DFT results

With r²SCAN, we obtain for Cd2Br3Cl3 in C2 (P = 1.5 GPa) a computed VBM–CBM gap of 2.60 eV. Calculations on YAlWO6 in P312 with HSE yield a computed VBM–CBM gap of 4.54 eV. Calculations on KBaBi in F-43m with B1WC yield a computed VBM–CBM gap of 1.34 eV. Calculations on MgCdSn2P4 in I-4 with GGA-PBEsol yield a computed VBM–CBM gap of 0.86 eV. With optB88-vdW, we obtain for LuAuGe in P6_3mc a computed VBM–CBM gap of 0.00 eV. Calculations on IrPt7 in Fm-3m with HSE yield a computed VBM–CBM gap of 0.00 eV. Calculations on Na2LiTl2Br5 in C2/m with r²SCAN yield a computed VBM–CBM gap of 3.51 eV. Calculations on MgCu2SiTe3Se in Cm with HSE yield a computed VBM–CBM gap of 1.65 eV. With BLYP, we obtain for Cu2CdSiSe2Te2 in Fmm2 a computed VBM–CBM gap of 0.00 eV. Calculations on Rb4HClBr2 in P2/m (uniaxial strain ε = -3% along [001]) with DD-r²SCANH yield a computed VBM–CBM gap of 6.47 eV. Calculations on kesterite Cu2ZnGeS4 (+3% biaxial strain parallel to (100), zero out-of-plane strain) with optB88-vdW+U yield a computed VBM–CBM gap of 1.05 eV. In experiments on unstrained Cu2ZnGeS4 (I-4), the band gap is 2.11 eV (10 K, optical transmission). With LMBJ, we obtain for MgCd3O4 in P-4m2 a computed VBM–CBM gap of 2.09 eV. Calculations on SiO2 in P2_1/c (-1.6% (001) biaxial strain) with HSE yield a computed VBM–CBM gap of 7.60 eV. Experimentally, unstrained SiO2 (α-quartz, P3121) has a band gap of 8.9 eV. With EV93, we obtain for Ti3WRu4 in P4/mmm a computed VBM–CBM gap of 0.00 eV. Calculations on Mg2HfTiN4 in P2/m with HSE yield a computed VBM–CBM gap of 1.58 eV. With HSE, we obtain for Sn5Si2C in P3m1 (at 8 GPa) a computed VBM–CBM gap of 0.00 eV.